First-principles data

Al1 Ge2 Sn1 Y2, (100) surface slab, about 10 Å thick (on the ordered crystal's own axes), with Sc for the outermost Y by PBE => work function φ 3.58 eV
Li6AgZn (R-3m), (10-10) surface, 5.2 Å film by PBE => work function φ 2.34 eV
Te, (001) surface slab, about 10 Å thick, with Se for the outermost Te by PBE => work function φ 5.50 eV
S4 Ta1 W1 (Cm), free-standing 2D crystal, 3 layers by rev-vdW-DF2 => work function φ 5.93 eV
As1 Ti1(11-20) (P63/mmc), 5.4 Å film by PBE => work function φ 4.30 eV
N1 Ti1(001), 10.5 Å film by PBEsol => work function φ 2.95 eV [measured: N1 Ti1 (Fm-3m): work function = 4.7 eV]
Co3 O6 Pd2 Pt1(100) (C2/m), 4.9 Å film by PBEsol => work function φ 4.91 eV
CoPt (R-3m), (11-20) surface, 8.0 Å film by r²SCAN => work function φ 4.78 eV
L12 Pd3Sn(111) (Pm-3m), 7.0 Å film by HSE06 (remark: doubtful) => work function φ 4.98 eV
PtSSe, Cl substituting for S in a sheet, 1 in 12 by PBEsol (remark: doubtful) => work function φ 5.03 eV
P1 V1 Zr1(100) (Pnma), 6.6 Å film by PBEsol => work function φ 4.60 eV
Mo1 Te2 (P21/m), free-standing 2D crystal, 2 layers by PBE+D3(BJ) => work function φ 4.43 eV [measured: Mo1 Te2 (1T' (monoclinic), P21/m): work function = 4.5 eV (film, UPS)]
C1 N1 Ta1 Ti1(11-20) (R3m), 4.6 Å film by PBEsol => work function φ 3.94 eV
ordered CoGe0.5Si0.5(001) (P21), 4.6 Å film by PBEsol => work function φ 4.67 eV
ScAu2, (001) film, about 13 Å thick by PBEsol+SOC => work function φ 4.93 eV
Mo1 N2 V1(11-20) (P63/mmc), 4.2 Å film by r²SCAN => work function φ 3.96 eV